Simulation summary

Formula; Space group; Theory; Volume at 300 K with vibrations by r2SCAN+U [Å³ per atom]; observed
delafossite CuFeO2; R-3m; r2SCAN+U, at 300 K with vibrations; 11.57; volume 11.41 Å³/atom (diffraction)
Mg2MoO4; Pbca; r2SCAN+U, at 300 K with vibrations; 11.03; -
Ni2GeO4; Fd-3m; r2SCAN+U, at 300 K with vibrations; 10.09; -
double perovskite Ba2NiMoO6; -; r2SCAN+U, at 300 K with vibrations; 13.30; volume 13.03 Å³/atom (diffraction)